Simulation summary

Hf₂Co₇ [C2/m] by MACE-MPA-0 (machine-learned potential) -> volume 12.9 Å³/atom
C₃H₂₀N₄O₁₀ [Fmm2], at 2 GPa by r2SCAN+D3(BJ)-ATM -> volume 7.4 Å³/atom; vs expt.: C3H20N4O10 (Fmm2) at ambient pressure: volume = 8.10 Å³/atom (diffraction)
CuSe2F [C2221] by PBEsol -> volume 17.5 Å³/atom
NiCo₆Ag [P4/mmm] by HSE06 (remark: doubtful: the cell isn't fully relaxed) -> volume 12.8 Å³/atom
C10H8I2N2Pt [C2/c], at 1 GPa by PET-OMat-S+D3(BJ) (machine-learned potential) (remark: doubtful: it relaxed to a cell whose proportions differ from the given one's by over 8%) -> volume 11.6 Å³/atom; vs expt.: C10H8I2N2Pt (C2/c) at ambient pressure: volume = 13.24 Å³/atom (295 K, diffraction)
Ag7Ge [Fm-3m] by r²SCAN -> volume 17.3 Å³/atom
C₁₄H₄S₁₂ [P1̄], at 6 GPa by r2SCAN+D3(BJ)-ATM -> volume 12.3 Å³/atom; vs expt.: C14H4S12 (P-1) at ambient pressure: volume = 15.67 Å³/atom (292 K, diffraction)
ordered In₀.₈Ga₀.₂N [I4̄], +1.2% biaxial strain in the (001) plane by HSE06 -> volume 14.7 Å³/atom
CO₂ [P4₂/mnm], at 1.5 GPa by optB88-vdW -> volume 12.4 Å³/atom; vs expt.: CO2 (Pa-3) at ambient pressure: volume = 14.82 Å³/atom (150 K, diffraction)
Hf₆CoGa₂ [P6̄2m], at 12 GPa by r²SCAN -> volume 17.5 Å³/atom
Na2InGaSe4 [I-4] by HSE06 -> volume 28.7 Å³/atom
Y2S2Te [Immm] by r²SCAN -> volume 30.3 Å³/atom
SrTe3 [P-421m] by r²SCAN -> volume 33.7 Å³/atom
V2Al [Fmmm] by HSE06 -> volume 13.7 Å³/atom
Al₃Mo₂Cu [P4/mmm], -1% biaxial strain in the (001) plane by PBEsol -> volume 14.5 Å³/atom
Cu3GeS4 [Pmn21] by MACE-MPA-0 (machine-learned potential) -> volume 18.5 Å³/atom; vs expt.: Cu3GeS4 (C2/c): volume = 28.57 Å³/atom (296 K, diffraction)
CaCoNi₂Ga₄ [R3̄m], +0.75% biaxial strain in the (10-10) plane by r²SCAN -> volume 15.7 Å³/atom
PbCdSn₂Se₄ [Cccm] by PET-MAD-S 1.6 (machine-learned potential) -> volume 26.8 Å³/atom
C₁₄H₈Se₂ [Pbca], at 1 GPa by r2SCAN+D3(BJ) -> volume 10.5 Å³/atom; vs expt.: C14H8Se2 (Pbca) at ambient pressure: volume = 11.95 Å³/atom (293 K, diffraction)
MgSn2Se2Te [Fmm2] by OFR2 -> volume 26.2 Å³/atom
Al₃B₄P₅As₂ [Imm2], +0.75% biaxial strain in the (010) plane by rMS-RPBEl -> volume 16.2 Å³/atom
Cu4NiAl5 [P4/mmm] by r²SCAN -> volume 12.6 Å³/atom
In₃GaAs₃Sb [P4/mmm] by r²SCAN -> volume 23.6 Å³/atom
TaCu5 [P4/mmm] by ADP (force field) -> volume 12.9 Å³/atom